r2SCAN gives Cu3Sc5S4 (R-3m) a G of 47 GPa and a Young's modulus E of 122 GPa. r2SCAN+rVV10 gives ScTi3Sb4 (R-3m, #166) a formation energy of -0.6 eV per atom. r2SCAN predicts that MnHf2MoN2 (Pmma, #51) has a maximum on-site magnetic moment of 2.64 μ_B, a μ_0M_s of 0.00 T, an absolute DOS spin polarization at EF of 0.00 % and an energy advantage of parallel spin alignment over the best alternative arrangement of -103 meV per magnetic atom. r2SCAN gives WC-type WN a theoretical E_gap of 0.0 eV. r2SCAN predicts that Ti5Si3C (P63/mcm) has a density of 4.50 g cm⁻³, an energy above the convex hull of competing phases of -9 meV atom⁻¹, a cohesive energy of 5.88 eV per atom and a Fermi-level density of states of 0.57 per eV per atom. r2SCANh predicts that Li2PtS3 (C2/m, #12) has a theoretical direct gap Eg^dir of 2.31 eV and a density of 5.15 g cm⁻³. r2SCAN predicts that NbInSn (P2/m) (no spin) has a cell volume per atom of 22 Å3/atom. r2SCAN gives α-Nb2C (Pnma, #62) a net spin moment of 0.0 Bohr magnetons per atom. r2SCAN predicts that tetragonal SrC2 has a formation energy of -0.1 eV per atom. As measured, it has a formation enthalpy of -84 kJ/mol (tetragonal). r2SCAN predicts that ScNi4Si3 (P2_1/m, #11) has a formation energy of -0.6 eV per atom. r2SCAN+U+rVV10 predicts that V2O5 (C2/m) has a theoretical direct gap Eg^dir of 2.76 eV. Experiment gives V2O5 (Pmmn) a smallest direct gap of 2.3 eV (powder, diffuse reflectance). r2SCAN+U+rVV10 predicts that CrMoF7 (P1) has a formation energy of -2.8 eV per atom. r2SCAN gives Ca3LaMnBi5 (P4mm, #99) a maximum on-site magnetic moment of 4.11 μ_B, a μ_0M_s of 0.02 T, an absolute DOS spin polarization at EF of 6 % and an energy advantage of parallel spin alignment over the best alternative arrangement of -76 meV per magnetic atom. DFT (HSE06) predicts that ZnNi4O8 (R-3m, #166) has a HSE06 generalized Kohn–Sham gap underlying the G₀W₀ calculation of 1.50 eV. AFQMC on cohesion (with the RPA's size correction) gives MgBe2P2 (P-3m1, #164) an AFQMC cohesive energy of 3.74 eV per atom and a relative correlation contribution to the cohesive energy of 38 %. r2SCAN gives LiMg2CoFeS5 (P1) a density of 2.66 g cm⁻³, an energy above the convex hull of competing phases of 60 meV atom⁻¹ and a cohesive energy of 4.01 eV per atom. HSE06 gives CdIn4C4H10F12 (R3m) a theoretical E_gap of 1.2 eV. r2SCAN gives Fe2AlSn (Fm-3m, #225) a net spin moment of 0.0 Bohr magnetons per atom. r2SCAN gives Cu7Fe10TcO24 (C2/m, #12) a maximum on-site magnetic moment of 3.80 μ_B, a μ_0M_s of 0.00 T and an energy advantage of parallel spin alignment over the best alternative arrangement of -172 meV per magnetic atom. r2SCAN gives the (11-23) surface of Th2Mn3Al (R-3m) a workfunction of 3.4 eV. r2SCAN+rVV10 gives chalcopyrite LiInSe2 (I-42d) a density of 4.49 g cm⁻³, an energy above the convex hull of competing phases of -55 meV atom⁻¹ and a cohesive energy of 3.44 eV per atom. When LiInSe2 (orthorhombic, Pna21) is measured, the density is 4.47 g/cm³. PBEsol predicts that YNb3C3 (P1, #1) has a net spin moment of 0.0 Bohr magnetons per atom. HSE06 predicts that In(NO2)3 (R-3, #148) has a theoretical direct gap Eg^dir of 3.76 eV. r2SCAN predicts that Mg3ZrO5 (Cmcm) has a net spin moment of 0.0 Bohr magnetons per atom. r2SCAN+rVV10 predicts that C13H2 (P-1) has a density of 2.00 g cm⁻³ and a cohesive energy of 6.98 eV per atom. r2SCAN+rVV10 gives NiScGa2S5 (R3m) a G of 24 GPa and a Young's modulus E of 61 GPa. r2SCAN predicts that CsMn2SbBr2 (P222, #16) has a density of 4.27 g cm⁻³, an energy above the convex hull of competing phases of 71 meV atom⁻¹ and a cohesive energy of 3.09 eV per atom. HSE06 gives Sc2O3 (R-3c, #167) a cell volume per atom of 12 Å3/atom. Experiment gives Sc2O3 (Ia-3) a volume of 11.89 Å³/atom (296 K, diffraction). r2SCAN gives a (10-3)-oriented surface of Cr2Mn3H5 (C2/m, #12) a workfunction of 4.1 eV. r2SCAN gives Cu4Ti3O8 (P2/c, #13) a net spin moment of 0.0 Bohr magnetons per atom. r2SCAN+U gives CsCuMgF6 (Cm, #8) a twist rate of the spin spiral of 461 ° per nm, a spin-spiral period length 2π/q of 8 Å and a canting angle from collinear alignment of the spin spiral's closest spins that rotate relative to each other of 72 deg. r2SCAN+U+rVV10 gives Fe4Ge3F24 (R-3, #148) a formation energy of -2.6 eV per atom.